formula, space group, functional, average volume per atom [Å³ per atom], expt.
NbN, P-62m, DFT-PBEsol, 11.2, NbN (Fm-3m): volume = 10.57 Å³/atom (diffraction)
ordered In₀.₅Al₀.₅N, I-42d, DFT-PBEsol, 12.7, -
InGaSbBi, R3m, PET-MAD-S 1.6 (machine-learned potential), 33.7, -
ordered W₀.₅Mo₁.₅N, Imm2, MACE-MPA-0 (machine-learned potential), 12.2, -
hcp Pd, -, DFT-r2SCAN, 15.0, Pd (Fm-3m): volume = 14.75 Å³/atom (diffraction)
RhCo, R-3m, PET-OMat-S (machine-learned potential), 12.7, -
Zn8La4C4As3P, I4mm, DFT-PBE, 19.1, -
zinc-blende CdTe, F-43m, PW91, 36.3, volume = 34.01 Å³/atom (diffraction)